Calculations on MgIr2Ga (space group P4/mmm, no. 123) with DFT-r2SCAN yield a N(E_F) of 0.24 per eV per atom.

Calculations on Gd2Pd2O5 (space group P42/m) with DFT-r2SCAN yield a hole eff. mass (ab plane) of 4.0 m_0 and an effective mass of holes in the c direction of 3.6 m_0.

Calculations on C8H13NO7 (space group P-1, no. 2) with r2SCAN+rVV10 yield a carbon 2p occupation number per atom of 2.5, a C 2p-band center vs. VBM (occupied states) of -4.79 eV, a hydrogen 1s occupation number per atom of 0.6, a H 1s-band center vs. VBM (occupied states) of -5.50 eV, an oxygen 2p occupation number per atom of 4.7 and an O 2p-band center vs. VBM (occupied states) of -3.24 eV.

With DFT-r2SCAN, we obtain for Sr2MgZn3Sn4 (space group P-4m2) an average QTAIM charge of Sr of 1.41 e, an average QTAIM charge of Mg of 1.50 e, an average QTAIM charge of Zn of -0.15 e and an average QTAIM charge of Sn of -0.97 e.

With r2SCAN+rVV10, we obtain for PuSeI (space group Pmmn) a magnetization M of 0.00 μ_B/atom.

With r2SCAN+rVV10, we obtain for VTeS2 (space group P2/m) a d ln M/d ln V of 2.27 and a B of 23.1 GPa.

Calculations on KTlMnF6 (space group P-31c) with r2SCAN+U yield a hole eff. mass (ab plane) of 30 m_0.

Calculations on BaMn2O(PO4)2 (space group C2, no. 5) with GW (G₀W₀@r2SCAN) yield a calculated band gap of 3.71 eV.

With r2SCAN+rVV10, we obtain for KLiPuBr5 (space group C2/c) an E_form of -1.86 eV atom⁻¹.

Calculations on LiCeF4 (space group I4_1/a, no. 88) with r2SCAN+U yield an average QTAIM charge of Li of 0.92 e, an average QTAIM charge of Ce of 2.37 e and an average QTAIM charge of F of -0.82 e.

Calculations on Na8PaO6 (space group R-3, no. 148) with r2SCAN+rVV10 yield an E_form of -2.00 eV atom⁻¹.

With DFT-r2SCAN, we obtain for MoPd6Au (space group P4/mmm) (remark: metallic, and in good metals electrons carry most of the heat) a bulk-to-shear modulus ratio of 2.61, a longitudinal sound velocity of 4.80 km s⁻¹, a transverse acoustic velocity of 2.42 km s⁻¹, a Debye sound velocity v_D of 2.71 km s⁻¹, a Debye temperature of 326 K and a κ_L,min of 0.87 W/(m K).

Calculations on TiNbAlN (space group P-6m2, no. 187) with DFT-r2SCAN yield a volume per atom of 13.6 Å^3/atom.

With r2SCAN shifted to the HSE06 gap, we obtain for Na2BaPu2O7 (space group I4/mmm, no. 139) a calculated excess of the optical onset over the energy gap of 0.49 eV, a photon energy at which the direct absorption coefficient reaches 10 μm⁻¹ of 3.70 eV, an optical absorption coefficient for vertical transitions at a wavelength of 589 nm of 0.00 per μm and a limiting efficiency of a 0.5-micrometre-thick solar cell based on the direct absorption spectrum of 4.1 %.

Calculations on NaNpO2(CO3) (space group Pmn2_1, no. 31) with DFT-HSE06 yield a calculated min. direct gap of 3.98 eV.

Calculations on Rb4As2Se5 (space group Cm, no. 8) with r2SCAN+rVV10 shifted to the HSE06 gap yield a refractive index n at 5° from [100] (λ = 589 nm) of 2.07, a refractive index at 589 nm nearly normal to the ab plane of 2.29 and a refractive index n along [010] at λ = 589 nm of 2.35.

Calculations on CsK2CoH6 (space group R-3) with DFT-r2SCAN yield an average QTAIM charge of Cs of 0.77 e, an average QTAIM charge of K of 0.81 e, an average QTAIM charge of Co of 0.47 e and an average QTAIM charge of H of -0.48 e.

With DFT-r2SCAN, we obtain for LiSr3BiO6 (space group C2/c, no. 15) a bismuth 6s occupation number per atom of 0.9, a Bi 6s-band center vs. VBM (occupied states) of -8.04 eV, a bismuth 6p occupation number per atom of 1.1, a Bi 6p-band center vs. VBM (occupied states) of -3.38 eV, an oxygen 2p occupation number per atom of 5.2 and an O 2p-band center vs. VBM (occupied states) of -1.30 eV.

Calculations on Ru3PdGa4 (space group Pmmm, no. 47) with DFT-r2SCAN yield an interband ε_2 at 3 eV of 13 and an interband ε_2 at 5 eV of 6.3.

With DFT-r2SCAN, we obtain for Zr2RhGa (space group P21/m) a plasma energy ħω_p of 2.85 eV, a root mean square (RMS) electron velocity on the Fermi surface of 2.63 ×10⁵ m/s, a ρ_0λ product of 17.6 ×10⁻¹⁶ Ω m², a minimum plasma frequency of 2.38 eV, a largest intraband plasma frequency of 3.08 eV and an electrical resistivity times electron mean free path (ρ·λ) for transport along the best axis of 15.5 ×10⁻¹⁶ Ω m².

Calculations on ZrCuAgZn (space group F-43m) with DFT-r2SCAN yield a real relative permittivity (n² − k²) at 633 nm of -1.1 and an imaginary part of the dielectric function at 633 nm of 12.

With r2SCAN+rVV10, we obtain for 3R-MoTe2 (space group R3m) a compression modulus of 39 GPa. In the lab, MoTe2 (P63/mmc) shows a bulk modulus of 39.41 GPa (powder, synchrotron X-ray diffraction in a diamond anvil cell).

Calculations on Ag2AlGeSe4 (space group I-4) with r2SCAN+rVV10 yield a N(E_F) of 0.36 per eV per atom.

With DFT-r2SCAN, we obtain for Mg2Pt3Sb (space group R-3m, no. 166) an elastic constant C11 of 228 GPa, an elastic constant C12 of 86.0 GPa, an elastic constant C13 of 100 GPa, an elastic constant C33 of 281 GPa, an elastic constant C44 of 41.0 GPa and an elastic constant C14 of 16.6 GPa.